First-principles data

As₄Se₅I₂ (space group R3̄m)
functional: r²SCAN+rVV10 with independent particles and HSE06's gap
ion-clamped dielectric constant within the independent-particle approximation (IPA): 19.13
difference in optical absorption threshold between polarizations: 0.20 eV
abs. coeff. (589 nm): 41.77 per μm

MoSeS (space group R3m), temperature: 300, bands: hse06, carriers: holes, doping: 19
functional: phonons at Γ and the response to a field (r²SCAN+rVV10)
AMSET input static dielectric constant ε_0: 12.8
effective polar-mode energy E_po: 35 meV

SrUO4 (space group R-3m), temperature: 600
functional: Boltzmann equation in PBEsol
average lattice thermal conductivity at 600 K (PBEsol): 4.27 W m-1 K-1

PdPtCuBe (space group P4/nmm)
functional: r²SCAN
cell volume per atom: 12.3 Å³ per atom

ZnBaAsF (space group P4/nmm), temperature: 300
functional: r²SCAN+rVV10
proportion of heat-carrying phonon scattering due to four-phonon interactions in an r2SCAN BTE calculation at 300 K: 7 %
κ-weighted median phonon MFP (r2SCAN, BTE, 300 K): 24.7 nm

NaLi₂As (sodium lithium arsenide) (space group I4̄m2)
functional: r²SCAN, of the electrons alone, at long wavelengths
optical refractive index: 2.670
birefringence Δn: 0.003

CaZn2As2 (space group P-3m1)
functional: r²SCAN+rVV10
cell volume per atom: 20.5 Å³ per atom
experiment: volume = 21.03 Å³/atom (diffraction)

RbKP₃ (rubidium potassium phosphide) (space group Fmmm)
functional: r²SCAN
cell volume per atom: 30.6 Å³ per atom

ScTiTaO₆ (scandium titanium tantalum oxide) (space group P2₁/c)
functional: r²SCAN
high-frequency relative permittivity: 5.15
lowest zone-centre optical mode frequency: 73 cm^-1
maximum zone-center phonon frequency with LO-TO splitting: 855 cm^-1
mean infrared-active phonon frequency: 244 cm^-1

Cs2KLaCl6 (space group Fm-3m)
functional: r²SCAN+rVV10
cell volume per atom: 36.7 Å³ per atom

MgClF (space group P4/nmm)
functional: r²SCAN
theoretical density: 2.81 g/cm3
decomposition energy (negative if stable): 175 meV per atom
atomisation energy per atom: 4.12 eV/atom

LaFe₂Ge₂ (lanthanum iron germanide) (space group I4/mmm)
functional: LDA
theoretical density: 8.10 g/cm3
DOS at the Fermi level: 0.67 per eV per atom

hexagonal InErO₃
functional: r²SCAN
theoretical density: 8.01 g/cm3
decomposition energy (negative if stable): 15 meV per atom

Ti₂GeC MAX phase
functional: r²SCAN
intrinsic resistivity at 300 K: 18.4 μΩ cm
experiment: resistivity = 30 μΩ cm (211 MAX phase, 300 K)

PdP₄S₅ (space group P4₂/mnm)
functional: r²SCAN
total magnetic moment per atom: 0.00 Bohr magnetons per atom

ErOCl (space group P6₃mc), temperature: 300
functional: r²SCAN+rVV10
κ_lat along the highest-conductivity axis (T = 300 K, r2SCAN+rVV10): 19.3 W m-1 K-1
average lattice thermal conductivity κ_L at 300 K without isotope scattering (Boltzmann transport equation, r2SCAN): 13.68 W m-1 K-1
proportion of heat-carrying phonon scattering due to four-phonon interactions in an r2SCAN BTE calculation at 300 K: 4 %
κ-weighted median phonon MFP (r2SCAN, BTE, 300 K): 44.3 nm

Hf₂N₂Se (space group P6₃/mmc)
functional: a calculation of effective masses (r²SCAN on HSE06's structure, without spin-orbit coupling)
mean hole effective mass m_h*: 0.46 m₀
m*_DOS,e: 0.72 m₀
minimum directional electron effective mass: 0.36 m₀
maximum directional electron effective mass: 0.72 m₀
vertical energy gap from the conduction band edge to the next band up: 0.79 eV
hole density-of-states effective mass: 0.47 m₀

Ba3Mg3Bi (space group P63/m)
functional: a learned potential, which relaxed it where DFT didn't
MLIP equilibrium volume V_0: 37.20 Å³ per atom
formation energy after relaxation with a machine-learned potential only: -0.347 eV/atom
MLIP E_hull (MLIP-relaxed structure): 128 meV per atom

BaCd₂P₂ (barium cadmium phosphide) (space group P3̄m1), temperature: 300
functional: Boltzmann equation in PET-MAD, on a structure that the potential relaxed and DFT didn't
mean LTC at 300 K (phonon Boltzmann equation, machine-learned force field): 5.60 W m-1 K-1
lattice thermal conductivity along the most conductive direction at 300 K from the Boltzmann transport equation with a machine-learned potential: 5.97 W m-1 K-1
lattice thermal conductivity along the least conductive direction at 300 K (BTE, machine-learned potential): 4.85 W m-1 K-1
MLIP-based Boltzmann-transport lattice thermal conductivity anisotropy (highest/lowest direction) at 300 K: 1.23
isotropic average of κ_l at 300 K in the absence of isotopic disorder (MLFF-based Boltzmann transport calculation): 5.85 W m-1 K-1
MLIP-BTE average phonon linewidth normalized by frequency at 300 K: 1.1 %

Na₂Ti₃O₇ (sodium titanium oxide) (space group P2₁/m)
functional: r²SCAN
static dielectric constant ε_0: 25.8

half-Heusler MgNiBi (space group F-43m)
functional: r²SCAN+rVV10
enthalpy of formation: -0.21 eV/atom

β-TiLi₂O₃
functional: DD-r²SCANH
minimum direct energy gap less the fundamental gap with the dielectric-dependent hybrid DD-r²SCANH: 0.19 eV

LaCoSi3 (space group I4mm)
functional: PBEsol with the coupling to phonons
Sommerfeld constant γ: 6.44 mJ/(mol K²)

Cd₂GeSe₄ (space group I4̄)
functional: r²SCAN+rVV10
static dielectric constant ε_0: 10.4

Na₈PdBi₇Sb₂ (sodium palladium bismuth antimonide) (space group Pm)
functional: r²SCAN
enthalpy of formation: -0.38 eV/atom

Bi(CO₃)(OH) (space group Pna2₁)
functional: a learned potential
energy above this phase of the lowest-lying other polymorph found by crystal structure prediction (both optimised with a machine-learned force field): -54 meV per atom

InTaSe₂ (indium tantalum selenide) (space group P6̄m2)
functional: r²SCAN+rVV10
width of the photon-energy range with indefinite permittivity: 0.19 eV
CIELAB chroma C*_ab: 8
CIE 1976 lightness (L*): 68
colour coordinate a*: 5
b*: 6
minimum plasma energy over polarizations: 2.94 eV

Pb₂BO₃F (space group P1)
functional: r²SCAN
cell volume per atom: 15.7 Å³ per atom
experiment: Pb2BO3F (P63/m): volume = 15.75 Å³/atom (296 K, diffraction)

InThTe (indium thorium telluride) (space group P4/nmm)
functional: PBEsol
intrinsic resistivity at 300 K: 20.1 μΩ cm

ScNi intermetallic (space group Cmcm)
functional: r²SCAN, from the Fermi surface
mean intraband plasma frequency: 4.55 eV

SbBO₃ (space group R3c)
functional: HSE06
calculated electronic band gap: 4.66 eV

RhOCl (space group Pmmn)
functional: r²SCAN+D4
effective mass of electrons: 0.80 m₀